Simulation summary

At the HSE06 level, Bi2Mn(TeO6)(SeO4)2 [P-31c] shows a calculated band gap Eg of 3.4 eV.
According to DD-RSH-CAM with spin-orbit coupling, zinc-blende gallium(III) nitride [F-43m] has a calculated band gap Eg of 3.4 eV. In experiments on it, the band gap is 3.28 eV.
At the G0W0 with spin-orbit coupling level, In6AsP5 [C222] shows a calculated band gap Eg of 1.2 eV.
According to r²SCAN, CaCu3Al2 [P6/mmm] has a calculated band gap Eg of 0.0 eV.
At the HSE06 level, Au4Ti3O8 [R-3m] shows a calculated band gap Eg of 1.2 eV.
According to r²SCAN+rVV10, TaTe2Cl6 [P-1] has a calculated band gap Eg of 1.0 eV.
According to HSE06, RhOsSbTeS2 [P21] has a calculated band gap Eg of 1.2 eV.
At the r²SCAN+U+rVV10 level, Cu3O2(O2) [C2/c] shows a calculated band gap Eg of 1.1 eV.
According to r²SCAN, Sc2ZnSbI [R-3m] has a calculated band gap Eg of 0.0 eV.
At the HSE06 level, Ca8Cu2O9 [C2/m] shows a calculated band gap Eg of 3.5 eV.
At the HSE06 level, LiAlSnTa2WO12 [P-421m] shows a calculated band gap Eg of 4.3 eV.
At the HSE06 level, SrMgHf2O6 [P42/nmc] shows a calculated band gap Eg of 6.0 eV.
According to an optimally tuned hybrid with spin-orbit coupling, KAg2SbS4 [I-42m] has a calculated band gap Eg of 1.9 eV.
According to r²SCAN, Na23Ag(CN2)12 [Cm] has a calculated band gap Eg of 3.1 eV.
According to r²SCAN, mawsonite Cu6Fe2SnS8 has a calculated band gap Eg of 0.3 eV.
At the r²SCAN+rVV10 level, RbY5Te14 [P21/m] shows a calculated band gap Eg of 0.4 eV.
According to HSE06, alpha-NaFeO2-type SrHfN2 [R-3m] has a calculated band gap Eg of 1.2 eV.
At the r²SCAN level, PrCo2Ga [Pmma] (remark: 4f levels left out) shows a calculated band gap Eg of 0.0 eV.
At the r²SCAN+rVV10 level, CuAsSe [Pnma] shows a calculated band gap Eg of 0.0 eV.
At the HSE06 level, Co3FeNb2O9 [P-3] shows a calculated band gap Eg of 1.8 eV.
According to r²SCAN, BePtBr6 [P1] has a calculated band gap Eg of 1.4 eV.
At the HSE06 level, RbCuTe [Cmcm] shows a calculated band gap Eg of 2.6 eV.
According to HSE06, In4GaAl3P8 [P1] has a calculated band gap Eg of 2.4 eV.
According to HSE06, Y10O9(O2)6 [C2/m] has a calculated band gap Eg of 5.5 eV.